Al2PSb in R3m, at 3 GPa by PET-MAD-S 1.6 (machine-learned potential) => volume 24 A^3/atom
tetragonal MnBeZn₂O₄ in #121, -2.4% [110] uniaxial strain by r2SCAN+rVV10 => volume 10 A^3/atom
hexagonal Ti₆Al₂P in #189 by GGA-PBEsol => volume 16 A^3/atom
monoclinic AgBi₃O₆ in #10 by LDA => volume 15 A^3/atom
ThSi2-type yttrium disilicide in #141 by HISS => volume 19 A^3/atom; vs experimental value: YSi2 (P6/mmm): volume 17.71 Å³/atom (diffraction)
TiPt5P in P4/mmm by HISS => volume 15 A^3/atom
hexagonal Rb₂AuCuTe₂ in #187 by GGA-PBEsol => volume 32 A^3/atom
tetragonal MgPt₅P in #123 by PET-OMat-S (machine-learned potential) => volume 16 A^3/atom
monoclinic CuTe₂S in #8 by HISS => volume 25 A^3/atom
hexagonal RbAgTe in #194 by r²SCAN => volume 35 A^3/atom
WMoO6 in R3m, at 4 GPa by GGA-PBEsol => volume 14 A^3/atom
sinoite (disilicon dinitride oxide), -1.5% (010) biaxial strain by r²SCAN => volume 12 A^3/atom; vs experimental value: unstrained Si2N2O (Cmc21): volume 11.70 Å³/atom (diffraction)